DFT results

GGA-PBE predicts that rock-salt PbSe (Fm-3m) has an average volume per atom of 30.1 A^3/atom. As measured, it has a volume of 28.71 Å³/atom (diffraction).
vdW-DF-cx gives N₃Ti₂Zr (P3̄m1, #164) (P3m1 order with 17% unlike pairs) an average volume per atom of 10.3 A^3/atom.
PET-OMAD-S (machine-learned potential) gives GeSc₂SeTe₃ (Imm2, #44) an average volume per atom of 26.9 A^3/atom.
DFT-LDA predicts that BiBrMo (P6̄m2, #187) has an average volume per atom of 22.7 A^3/atom.
PET-OMAD-S (machine-learned potential) gives C₂GaV (Cm, #8) (+4.5% biaxial strain in the (001) plane) an average volume per atom of 12.4 A^3/atom.
MS2 gives GeSiTaZr (Pmm2, #25) an average volume per atom of 17.1 A^3/atom.
MACE-MPA-0 (machine-learned potential) gives B₂Mo₅Si (T2) (-2.4% biaxial strain in the (001) plane) an average volume per atom of 12.3 A^3/atom. Measurements on unstrained B2Mo5Si (I4/mcm) find a volume of 12.47 Å³/atom (diffraction).
SevenNet-l3i5 (machine-learned potential) gives AlCsO₄Si (Pnc2, #30) an average volume per atom of 17.1 A^3/atom. As measured, AlCsO4Si (Pna21) has a volume of 16.22 Å³/atom (diffraction).
GGA-PBEsol gives calcium hydride fluoride (F4̄3m, #216) an average volume per atom of 13.1 A^3/atom.
SevenNet-0 (machine-learned potential) predicts that chalcopyrite copper indium diselenide (I4̄2d, #122) has an average volume per atom of 25.4 A^3/atom. Experimentally, it has a volume of 24.26 Å³/atom (diffraction).
GGA-PBEsol gives half-Heusler MnPdSb an average volume per atom of 19.1 A^3/atom. When MnPdSb (F-43m) is measured, the volume is 20.16 Å³/atom (diffraction).
GFN1-xTB (tight binding) predicts that B₅GaN₃P₃ (Amm2, #38) (at 1.5 GPa) has an average volume per atom of 13.1 A^3/atom.
RPBE predicts that Ruddlesden-Popper O₄Sr₂Zr (+1.6% biaxial strain in the (001) plane) has an average volume per atom of 16.6 A^3/atom.
rev-vdW-DF2 gives GeO₈Si₃ (P2/m, #10) an average volume per atom of 8.3 A^3/atom.
PET-MAD-S 1.6 (machine-learned potential) predicts that Hg₂SSn₂Te₃ (Pmmm, #47) has an average volume per atom of 28.4 A^3/atom.
rigid-ion Morse (force field) gives O₆Sr₂TiZr (P4/mmm, #123) (at 1.5 GPa) an average volume per atom of 13.1 A^3/atom.